We ran HSEsol on the (10-10) surface of Fe3Al2Ge (No. 194) (8.4 Å thick layer) and found that its work function φ is 4.35 eV. We ran HSE06 hybrid DFT on the (100) surface of SnSe (No. 87) (11.4 Å thick layer) and found that its electron affinity χ is 3.59 eV. In the lab, SnSe (orthorhombic (GeS-type, Pnma)) shows an electron affinity of 4.03 eV ((100) face, photoemission plus optical absorption). When the (010) surface of TiSn2 (No. 70) (7.3 Å thick layer) is calculated with r2SCAN meta-GGA, the calculated E_gap is 0.00 eV. We ran MS0 on a neutral Pb-on-S antisite (site 1 of 3) in Pb4CdS5 (Immm) (30-atom cell) and found that its calculated largest eigenvalue gap in the neighborhood of the Fermi level is 0.377 eV and its calculated energy gap between occupied and unoccupied states is 0.000 eV. We ran PET-OMat-S+D3(BJ) (machine-learned potential) on Sn at the Ga position (site 4 of 7) in ordered Ga0.875Al0.125P0.25Sb0.75 (No. 8) (substitution level 1/21) and found that its substitutional energy is 0.55 eV. We ran r2SCAN meta-GGA on a neutral vacancy on the Al sublattice in Mg3Pt3Al2 (No. 193) (32-atom simulation cell) and found that its DOS near E_F (about ±0.4 eV) is 0.377 states/eV per atom. We ran r2SCAN meta-GGA on the (10-10) surface of AuBi (P63/mmc) (4.0 Å film) and found that its ⟨d_NN⟩ is 2.831 Å, its slab thickness between the outermost nuclei is 1.998 Å and its min. internuclear distance is 2.790 Å. When the (100) surface of BaVNiAs2 (No. 119) (7.9 Å thick layer) is calculated with r2SCAN meta-GGA, the DOS near E_F (about ±0.2 eV) is 0.413 states/eV per atom, the spin polarization near the Fermi level is 62.39 % and the maximum atom-resolved spin moment is 1.917 μB. When the (11-20) surface of Y2SSeH2 (No. 164) (7.5 Å thick layer) is calculated with optB88-vdW, the ionisation energy is 5.41 eV. When a sheet of YFeF6 (C2/m) (1 layer) is calculated with DFT-LDA, the electron affinity χ is 6.94 eV. When the (100) surface of In4GaNAs4 (No. 82) (18.2 Å thick layer) is calculated with mBEEF (remark: doubtful: it includes the strain energy of another functional's geometry), the surface energy is 0.87 J/m². We ran DFT (PBEsol) on neutral interstitial B in Ag6Cu5Al (No. 38) (vs. pure elements, 36 atoms/cell) and found that its E_form is 1.23 eV. We ran DFT-LDA on Cd at the In position (site 1 of 2) in Ag2In (No. 189) (substitution level 1/9) (remark: doubtful: it includes the strain energy of another functional's geometry) and found that its substitutional energy is -0.25 eV. When the (100) surface of InAlTe3 (No. 14) (12.4 Å thick layer) is calculated with DFT (PBEsol), the surface energy is 0.16 J/m². When the (10-10) surface of Hf2Zr7 (No. 189) (7.5 Å thick layer) is calculated with HSE12s, the work function φ is 4.13 eV. We ran DFT (PBEsol) on Zn at the Ge position in LaAuGe (No. 187) (substitution level 1/12) and found that its DOS near E_F (about ±0.4 eV) is 0.634 states/eV per atom.